First-principles data

Ti2PtAl3 [P3m1] / EAM (force field) (remark: doubtful: it relaxed to a cell whose proportions differ from the given one's by over 8%; without LO-TO splitting) / highest zone-center phonon: 293 cm⁻¹
NaAu [Fm-3m] / MN15-L / calculated band gap: 1.19 eV
GaAl2PAs2 [I-4m2], -1% strain applied along the [001] axis / PBEsol / calculated band gap: 1.30 eV
VAl [Cmmm] / PBEsol / phonon-limited resistivity at 300 K: 13.0 μΩ cm
YCo2SiP [I4mm] / WC / density of states within about 0.2 eV of the Fermi level: 0.575 states/eV per atom / spin polarisation near the Fermi level: 26.09 % / largest spin moment on one atom: 0.512 μB
CaZrN2 [R-3m], P = 4.5 GPa / PET-OMat-S (machine-learned potential) / mean lattice thermal conductivity at 300 K: 13.48 W/(m K) / lattice thermal conductivity across the c axis at 300 K: 15.30 W/(m K) / lattice thermal conductivity along the c axis at 300 K: 9.823 W/(m K) / mean lattice thermal conductivity at 300 K with a single isotope of each element: 13.87 W/(m K)
Ge2SiC [P-4m2] / PET-OMat-S (machine-learned potential) / volume: 16.8 Å³ per atom
2H-VS2 [P63/mmc] / r²SCAN+D3(BJ) (remark: without LO-TO splitting) / highest zone-center phonon: 445 cm⁻¹; vs experimental value: VS2 (P-3m1): highest zone-centre phonon = 390 cm⁻¹ (powder, 5 K, far-infrared absorption in a CsI pellet)
Na3H2F [P-3m1] / vdW-DF-cx / elastic constant C33: 60.72 GPa / elastic constant C44: 23.00 GPa / Poisson's ratio (Hill average): 0.178 / longitudinal speed of sound in a polycrystal: 5.807 km/s / transverse speed of sound in a polycrystal: 3.633 km/s / elastic Debye temperature: 495.9 K
MgVGe [P4/nmm] / SevenNet-l3i5 (machine-learned potential) / volume: 17.0 Å³ per atom
CsClF6 [R-3m] / r²SCAN / density: 3.268 g/cm³ / mean distance to the nearest neighbour: 1.976 Å
CdZn3S3Te [P3m1] / PET-OMAD-S+D3(BJ) (machine-learned potential) / volume: 21.6 Å³ per atom
NiAuSn2 [P-3m1] / r²SCAN+rVV10 / volume: 19.3 Å³ per atom
Pb5Se4Te [R-3m], +1% biaxial strain in the (0001) plane / r²SCAN / calculated smallest direct gap: 0.762 eV
Rb2K2Sr3CaBi4 [Fmm2], at the lattice parameters of Rb2K2Sr3CaSb4 / PBEsol (remark: without LO-TO splitting) / highest zone-center phonon: 180 cm⁻¹
IrPd [P-6m2] / PBEsol / density of states within about 0.2 eV of the Fermi level: 1.689 states/eV per atom / mean Fermi velocity: 2.979 10⁵ m/s / shear modulus (Hill average): 87.53 GPa / Young's modulus (Hill average): 238.8 GPa / elastic constant C11: 461.2 GPa / elastic constant C12: 230.9 GPa
ICl3 [P-1] / HSE06+D3 / calculated band gap: 2.92 eV
CaTi2O4-type MgAl2O4, +0.75% strain applied along the [100] axis / HSE06+BSE / refractive index at 589 nm with excitons: 1.805; vs experimental value: unstrained MgAl2O4 (spinel, Fd-3m): refractive index = 1.72 (visible light)
Zr5Mo [C2/m], +2.4% biaxial strain in the (001) plane / r²SCAN (remark: without LO-TO splitting) / highest zone-center phonon: 188 cm⁻¹
Na2YAsO4 [P2/m] / PBEsol / electron effective mass: 0.45 electron masses
Ga3AlSb4 [P-43m], P = 4 GPa / r²SCANh / calculated band gap: 1.28 eV
MgZn2Se2Te [Imm2] / r²SCAN0 / calculated band gap: 3.20 eV
CoB [P63/mmc], at the lattice parameters of PtB / LDA / density of states within about 0.2 eV of the Fermi level: 0.623 states/eV per atom / mean Fermi velocity: 1.620 10⁵ m/s / largest spin moment on one atom: 0.000 μB
Li2ClI [I-42d], -1.5% (001) biaxial strain / r²SCAN (remark: without LO-TO splitting) / highest zone-center phonon: 389 cm⁻¹